First-principles data

DFT (r2SCAN) predicts that CaSi7N10 [Pc] has a mean atomic volume of 12 Å3/atom.
hybrid DFT (HSE06) gives Cr6O11 [P-1, #2] a mean atomic volume of 10 Å3/atom.
r2SCAN+U gives MnP2O7 [P6_3/m, #176] a mean atomic volume of 12 Å3/atom.
r2SCAN+rVV10 gives K2NaInSb2 [Cmce, #64] a mean atomic volume of 33 Å3/atom.
hybrid DFT (HSE06) predicts that orthorhombic CaHfO3 [Pnma, #62] has a mean atomic volume of 13 Å3/atom.
r2SCAN+rVV10 predicts that KLiS [P4/nmm] has a mean atomic volume of 21 Å3/atom.
hybrid DFT (HSE06) gives CaFe2O4-type BaLa2O4 a mean atomic volume of 18 Å3/atom.
DFT (r2SCAN) gives Fe6Ga2N [P4/mmm, #123] a mean atomic volume of 12 Å3/atom.
DFT (r2SCAN) gives Cu2Al2TeS3 [C2, #5] a mean atomic volume of 20 Å3/atom.
Experimentally, CuGaS2 (I-42d) has a volume of 18.75 Å³/atom (diffraction). DFT (r2SCAN) gives chalcopyrite CuGaS2 a mean atomic volume of 19 Å3/atom.
optB86b-vdW predicts that Ga2BiSb [I-42d, #122] has a mean atomic volume of 31 Å3/atom.
hybrid DFT (HSE06) predicts that Mg5VO6 [C2/m, #12] has a mean atomic volume of 9 Å3/atom.
r2SCAN+rVV10 gives BaSc2Te4 [Pnma, #62] a mean atomic volume of 32 Å3/atom.
Experimentally, CaTeO3 (P21) has a volume of 17.48 Å³/atom (diffraction). DFT (r2SCAN) gives CaTeO3 [P2_1, #4] a mean atomic volume of 17 Å3/atom.
DFT (r2SCAN) gives Pd3Bi2S2 [I2_13, #199] a mean atomic volume of 21 Å3/atom.
DFT (r2SCAN) predicts that NdMgNi4H7 [F-43m, #216] has a mean atomic volume of 9 Å3/atom.
DFT (r2SCAN) gives RhRuO4 [Cmmm, #65] a mean atomic volume of 10 Å3/atom.
r2SCAN+rVV10 predicts that K2SiAs2 [Ibam, #72] has a mean atomic volume of 29 Å3/atom.